DFT results

DFT-PBEsol gives tetragonal Ru2LaSi2 (I4/mmm) a phonon resistivity ρph perpendicular to c at room temperature of 24.53 μΩ-cm, a c-axis electron-phonon resistivity at room temperature of 8.819 μΩ-cm, an electron-phonon interaction constant lambda of 0.246 and a mean free path le of conduction electrons at room temperature of 10.46 nm.

DFT-PBEsol predicts that tetragonal ZnPbS2 (P-4m2) (in the CdZnS2 lattice) (remark: doubtful: the gap is so narrow that the bands may be crossed or inverted) has a theoretical smallest valence-to-conduction band gap at the same k-point of 1.453 eV.

DFT-PBEsol predicts that hcp Mg (P63/mmc) (+3% biaxial strain in the (0001) plane, other dimensions held) has a bulk resistivity × MFP, basal plane of 9.746 10⁻¹⁶ Ω m², an out-of-plane (c-axis) ρλ product of 9.186 10⁻¹⁶ Ω m² and a ⟨σ∥⟩ (tension positive) of 2.355 GPa.

DFT-PBEsol gives GaAlSb2 (P-4m2) an atomic volume of 29.0 Å³ per atom.

rSCAN gives hexagonal SnKSb (P6_3mc) (remark: doubtful: it includes the strain energy of another functional's geometry) a formation energy of -0.41 eV atom⁻¹.

DFT-r2SCAN gives loellingite iron diarsenide (remark: doubtful) an orientationally averaged effective hole mass (harmonic average) of 0.689 m0.

DFT-PBEsol predicts that omega-titanium has a phonon resistivity ρph perpendicular to c at room temperature of 50.85 μΩ-cm, a c-axis electron-phonon resistivity at room temperature of 50.20 μΩ-cm, an electron-phonon interaction constant lambda of 0.472 and a mean free path le of conduction electrons at room temperature of 3.213 nm. Experiment gives Ti (hcp, P63/mmc) an electron–phonon coupling constant of 0.38. Experiment gives Ti (hexagonal, P63/mmc) a resistivity of 48 μΩ cm (single crystal, along c, 298 K). Experiment gives Ti (α, hexagonal close-packed, P63/mmc) a resistivity of 45.35 μΩ cm (single crystal, in the basal plane, 298 K).

DFT-r2SCAN gives tetragonal Al2ScYN4 (P4mm) a calculated density of 4.576 g/cm3, a mean distance to the closest neighbouring atom of 1.987 Å, an a-axis lattice constant of 3.214 Å, a c-axis lattice parameter of 8.568 Å and a mean Al-site bond distance (CN = 6) of 2.167 Å.

PET-OMAD-S (machine-learned potential) gives cubic Bi3Ag4Mg4Sb (P-43m) a Hill shear modulus of 14.48 GPa, an E_Hill of 39.99 GPa, a maximum zone-centre vibrational frequency of the computational cell of 181.2 cm^-1, an E_mix (ref. MgAgSb and MgAgBi, both F-43m) of 2.647 meV atom⁻¹, a polycrystalline Poisson's ratio ν (Hill average) of 0.381 and an isotropic aggregate VP of 3.188 km/s.

DFT-r2SCAN predicts that In (I4/mmm) (at 1 GPa) has a phonon resistivity ρph perpendicular to c at room temperature of 8.828 μΩ-cm, a c-axis electron-phonon resistivity at room temperature of 9.260 μΩ-cm, an electron-phonon interaction constant lambda of 1.092 and a mean free path le of conduction electrons at room temperature of 8.321 nm. When In (I4/mmm) at ambient pressure is measured, the resistivity is 8.33 μΩ cm (in the basal plane, 298 K) and the electron–phonon coupling constant is 0.8. When In (tetragonal, I4/mmm) at ambient pressure is measured, the resistivity is 8 μΩ cm (single crystal, along c, 298 K).

GLLB-SC predicts that tetragonal HgCdS2 (P-4m2) has a theoretical smallest valence-to-conduction band gap at the same k-point of 1.107 eV.

DFT-PBEsol gives rhombohedral GaInCu2O4 (R-3m) (remark: doubtful) a static relative permittivity of 10.1.

DFT-PBEsol predicts that HfNiSi (F-43m) has a conduction-band effective mass of 0.60 m0.

r2SCAN+rVV10 gives zinc blende ZnO ((001) in-plane biaxial strain of +1.5%) an elastic strain energy of 1.611 meV atom⁻¹ and a ⟨σ∥⟩ (tension positive) of 1.369 GPa.

DFT-PBE gives Zn2SSe (P-6m2) an atomic volume of 18.1 Å³ per atom.

DFT-PBE gives B2 RuZr ((001) in-plane biaxial strain of -1.5%) an atomic volume of 17.2 Å³ per atom. Experiment gives unstrained RuZr (Pm-3m) a volume of 17.21 Å³/atom (diffraction).